{"compound": "boron nitride", "space_group": "No. 216", "method": "revPBE", "highest phonon at Γ with LO-TO splitting [cm⁻¹]": 1252, "LO phonon at Γ [cm⁻¹]": 1252, "experiment": "zone-centre LO phonon 1305 cm⁻¹ (cubic, zero-pressure intercept of linear pressure fit, Raman spectroscopy)"}
{"compound": "Ruddlesden-Popper Ba3Zr2S7", "space_group": "No. 136", "method": "vdW-DF3-opt2", "volume [Å³/atom]": 26.4, "experiment": "volume 26.32 Å³/atom (153 K, diffraction)"}
{"compound": "galena (lead monosulfide)", "method": "HSE06", "TO phonon at Γ [cm⁻¹]": 37.9, "experiment": "zone-centre TO phonon 8.1 meV (rock salt, 4 K)"}
{"compound": "thorium oxide telluride", "space_group": "No. 129", "method": "HSE06+D3", "lattice constant a [Å]": 4.083, "lattice constant c [Å]": 7.414, "experiment": "a = 4.118, c = 7.549 Å (PbFCl type)"}
{"compound": "α-silver gallate", "method": "vdW-DF2", "elastic constant C33 [GPa]": 333, "elastic constant C44 [GPa]": 17.7, "elastic constant C66 [GPa]": 59.2}
{"compound": "Ni2In-type MnPtGa", "method": "HSE06+D3", "lattice constant a [Å]": 4.318, "lattice constant c [Å]": 5.460, "experiment": "a = 4.331, c = 5.574 Å (300 K, neutron powder diffraction)"}
{"compound": "farringtonite magnesium orthophosphate", "space_group": "No. 14", "method": "optB86b-vdW", "lattice constant a [Å]": 5.110, "lattice constant b [Å]": 8.253, "lattice constant c [Å]": 8.877, "cell angle β [degrees]": 121.19, "experiment": "a = 10.215, b = 4.739, c = 5.907 Å (chopinite (Mg-sarcopside), Mg3(PO4)2-II, 298 K, P21/a setting, powder XRD, on the paper's own axes)"}
{"compound": "marcasite FeTe2", "space_group": "Pnnm", "method": "revTPSS", "lattice constant a [Å]": 5.192, "lattice constant b [Å]": 6.174, "lattice constant c [Å]": 3.834, "experiment": "a = 5.29, b = 6.27, c = 3.86 Å (on the paper's own axes)"}